Compound  Symmetry  System  Method  Cell volume per atom [Å3/atom]  lab value
tetragonal SnCdO$_2$  P4/nmm  at 3 GPa  rev-vdW-DF2  15.3  -
cubic Mn$_2$LiTe$_4$  Fd-3m  no spin  DFT-PBE  24.0  -
hexagonal Co$_9$Mg$_5$P$_7$  P-6  -  PET-OMat-S (machine-learned potential)  12.6  -
hexagonal Nb$_5$TaN$_6$  P-6m2  -  MACE-MPA-0 (machine-learned potential)  10.9  -
SmLaRh2Cu2  Imm2  -  PET-OMat-S (machine-learned potential)  18.2  -
ScAlO3  R3m  -  rigid-ion Morse (force field)  10.3  ScAlO3 (Pnma): volume = 9.30 Å³/atom (293 K, diffraction)
InAlSb2  P-4m2  -  DFT-PBE  33.3  -
alpha-Si$_3$N$_4$  -  -1.5% biaxial strain in the (0001) plane  SevenNet-0 (machine-learned potential)  10.5  unstrained Si3N4 (P31c): volume = 10.49 Å³/atom (diffraction)
monoclinic TiSi$_2$O$_6$  C2  -  rigid-ion Morse (force field)  14.4  -
rhombohedral SnCSi$_6$  R3m  -  PET-MAD-S 1.6 (machine-learned potential)  18.7  -
trigonal HgCd$_2$S$_2$Se  P3m1  -  SevenNet-l3i5 (machine-learned potential)  27.7  -
Ge4STe3  Pm  +4.5% biaxial strain in the (010) plane  r2SCAN+rVV10  27.9  -